When CaAg2Si2 in I4/mmm (+2.4% biaxial strain in the (100) plane) is calculated with r²SCAN, the atomic volume is 19.6 A^3/atom.

When CMn₂ in Pnnm is calculated with WC, the atomic volume is 9.4 A^3/atom.

We ran GFN1-xTB (tight binding) on Al₃As₄In in I4/mmm and found that its atomic volume is 16.8 A^3/atom.

We ran SevenNet-0 (machine-learned potential) on LiNbPt2 in P4/mmm and found that its atomic volume is 15.4 A^3/atom.

When Ta₄V₃W in P4/mmm is calculated with r²SCAN, the atomic volume is 16.1 A^3/atom.

When InSCl in R3m is calculated with r²SCAN+D3(BJ), the atomic volume is 27.5 A^3/atom.

We ran r²SCAN+D3(BJ) on Ti2SnPtS8 in P2/m (-0.5% biaxial strain in the (001) plane) and found that its atomic volume is 20.1 A^3/atom.

When Heusler AlCo₂Ti (under uniaxial strain of +1% in the [001] direction) is calculated with SevenNet-0 (machine-learned potential), the atomic volume is 12.4 A^3/atom.

We ran r²SCAN+rVV10 on Cl₃Co in R3̄ and found that its atomic volume is 19.8 A^3/atom.

We ran PET-OMat-S (machine-learned potential) on FePt₄Zn in P4/mmm and found that its atomic volume is 14.7 A^3/atom.

We ran r²SCAN on AlAs₂In₂P in P3m1 (at p = 3 GPa) and found that its atomic volume is 24.6 A^3/atom.

We ran r²SCAN+D3(BJ) on BTe in P3̄m1 and found that its atomic volume is 21.0 A^3/atom.

When Mo₄SeTe₇ in Cm is calculated with r²SCAN+rVV10, the atomic volume is 25.2 A^3/atom.

When GeSe2 in P21/c is calculated with SevenNet-0+D3(BJ) (machine-learned potential) (remark: doubtful: it relaxed to a cell whose proportions differ from the given one's by over 8%), the atomic volume is 26.7 A^3/atom.

When Mn2SbN in P-6m2 is calculated with SevenNet-0 (machine-learned potential) (remark: not the ground state), the atomic volume is 14.3 A^3/atom.

We ran GGA-PBEsol on Au₂CuNi₃Sn₂ in Pm (under uniaxial strain of -1.2% in the [100] direction) and found that its atomic volume is 14.6 A^3/atom.

We ran HSE on BaEu₄Y₄ in I4/mmm and found that its atomic volume is 41.8 A^3/atom.

When NiAs-type ScTe is calculated with vdW-DF3-opt1, the atomic volume is 24.8 A^3/atom.

We ran GGA-PBEsol on Ag₄MnPd₃ in Immm (ferromagnetic (001) sheets with alternating magnetization) and found that its atomic volume is 15.4 A^3/atom.

When Ga₆PtSr in P4/mmm is calculated with r²SCAN, the atomic volume is 19.4 A^3/atom.

When MgAl2O4 in R3m (-3.6% uniaxial strain along [11-20]) is calculated with PET-OMat-S (machine-learned potential), the atomic volume is 9.6 A^3/atom. In experiments on unstrained MgAl2O4 (Fd-3m), the volume is 9.87 Å³/atom (diffraction).

When Hf4Ag3Au5 in I4mm is calculated with GGA-PBEsol, the atomic volume is 18.1 A^3/atom.

When Ag3AsSe3 in R3c is calculated with GGA-PBEsol, the atomic volume is 22.3 A^3/atom. As measured, it has a volume of 23.06 Å³/atom (diffraction).

When Ga₃N₄Sc in P4̄3m is calculated with r²SCAN+SOC, the atomic volume is 12.1 A^3/atom.